[HSE06 hybrid DFT] Mo2SeS3 (space group P3m1): theoretical band gap = 1.2 eV; vs experiment: Mo2SeS3 (alloy, P63/mmc): optical gap 1.79 eV (1 layer, photoluminescence)
[r2SCAN meta-GGA] Hf5GaLa3Se3S10 (space group C2/m, No. 12): V/N = 24 Å^3/atom
[r2SCAN meta-GGA] Nb6HgBi (space group Cmcm): formation enthalpy = 0.0 eV atom⁻¹
[r²SCAN+rVV10] IrSbTe (space group P213, No. 198), (100) facet: surface energy = 1.3 J/m2
[r2SCAN meta-GGA] HgAg4Ge2S7 (space group Cc, No. 9), (11-1) facet: surface energy = 0.3 J/m2
[r2SCAN meta-GGA] Nb2WB2 (space group P4/mbm): shear modulus μ = 206 GPa, Young modulus = 497 GPa
[r2SCAN meta-GGA] LiC5 (space group Cmmm, No. 65): bulk modulus B = 162 GPa
[r2SCAN meta-GGA] Al4ZnNb10 (space group P2/m, No. 10), (21-3) facet: surface energy = 2.3 J/m2
[r2SCAN meta-GGA] Hf9In4N6 (space group P-3m1, No. 164): formation enthalpy = -1.3 eV atom⁻¹
[r2SCAN meta-GGA] Ni4KGe3 (space group P4/mmm, No. 123): theoretical density = 5.90 g/cm³, formation energy ΔE_cp relative to the most competing phases = 132 meV per atom, cohesive energy (E_coh) = 4.02 eV atom⁻¹, density of states at the Fermi level = 0.38 per eV per atom
[r2SCAN meta-GGA] Nb7RuHfCuO21 (space group P1, No. 1): theoretical density = 6.42 g/cm³, formation energy ΔE_cp relative to the most competing phases = 75 meV per atom, cohesive energy (E_coh) = 6.57 eV atom⁻¹
[r2SCAN meta-GGA] Lu3YO6 (space group Ia-3): shear modulus μ = 73 GPa, Young modulus = 189 GPa
[r2SCAN meta-GGA] TiSc2O5 (space group P21/c, No. 14): V/N = 13 Å^3/atom
[r2SCAN meta-GGA] Zn2CuHoO4 (space group P-3m1, No. 164): bulk modulus B = 136 GPa
[r2SCAN meta-GGA] InZr4Sc4 (space group I4/mmm, No. 139) (remark: the magnetic order is undecided): maximum atomic magnetic moment μ_max = 0.17 μ_B, saturation magnetization = 0.00 T, absolute value of the spin polarization at E_F = 0.00 %, energy gain of the FM state over the most stable alternative spin configuration = -3 meV per magnetic atom
[r2SCAN meta-GGA] Ti12Bi4N9 (space group C2/m, No. 12): formation enthalpy = -1.4 eV atom⁻¹
[RPBE] Hf3NiSb7 (space group Pnma), (100) surface: adsorption energy of atomic hydrogen at the GGA-RPBE level = 0.04 eV
[r2SCAN meta-GGA] In2Cu6Sc2Ba3O5 (space group Pmm2, No. 25): formation enthalpy = -1.8 eV atom⁻¹
[r2SCAN meta-GGA] Hf3Sc3C5 (space group C2/m, No. 12), dilute O solute: E_sol(O_C) = -8.05 eV, heat of solution of oxygen on the carbon sublattice at the solubility limit = -1.20 eV, volume change per O atom substituting for C = -6.7 Å3
[RPBE] Mo3Ge2Si4 (space group Fmmm, No. 69), compare: mixture: RPBE equilibrium volume = 14.37 Å^3/atom, RPBE enthalpy of formation ΔH_f at 0 K = -0.317 eV atom⁻¹
[DFT (PBEsol)] V14N15 (space group P-6m2): formation enthalpy = -1.3 eV atom⁻¹
[r2SCAN meta-GGA] hP6-tungsten diboride: formation enthalpy = -0.4 eV atom⁻¹
[r2SCAN meta-GGA] Sr5Rh16O32 (space group Cm): theoretical density = 5.80 g/cm³, formation energy ΔE_cp relative to the most competing phases = 76 meV per atom, cohesive energy (E_coh) = 4.85 eV atom⁻¹, density of states at the Fermi level = 0.23 per eV per atom
[r2SCAN meta-GGA] strontium metaborate (SrB2O4) (space group Pbcn, No. 60): V/N = 12 Å^3/atom; vs experiment: volume 12.26 Å³/atom (293 K, diffraction)
[r2SCAN meta-GGA] Nb9NaC6S6 (space group P31m, No. 157): formation enthalpy = -0.9 eV atom⁻¹
[the study of adsorption in HSE06 (starting from r²SCAN's structures)] Ni4B3 (space group C2/c, No. 15), (11-1) facet: adsorption energy E_ads of H at the HSE06 level = -0.41 eV, E_ads of CO (HSE06) = -1.54 eV, difference in adsorption energy (H minus CO) at the HSE06 level = 1.13 eV
[r2SCAN meta-GGA] Ni2LaH6 (space group P6/mmm, No. 191): magnetic moment = 0.0 μ_B/atom
[r2SCAN meta-GGA] Hf2LuCsO6 (space group Pmm2, No. 25): shear modulus μ = 24 GPa, Young modulus = 62 GPa
[r²SCAN+U ΔSCF] CaSrBN2Cl (space group Pnma, No. 62): Stokes shift ΔS for Ce³⁺ ions = 0.55 eV
[r²SCAN+rVV10] Pt2SbP7F24 (space group R3m, No. 160), (02-21) facet: surface energy = 0.1 J/m2
[HSE06 hybrid DFT] InGeAsO6 (space group P312, No. 149): V/N = 10 Å^3/atom
[r2SCAN meta-GGA] AlFe7 (space group I4/mmm, No. 139), (110) facet: surface energy = 2.4 J/m2